- fcc iridium: optB88-vdW bulk modulus 352 GPa [measured: bulk modulus 355 GPa]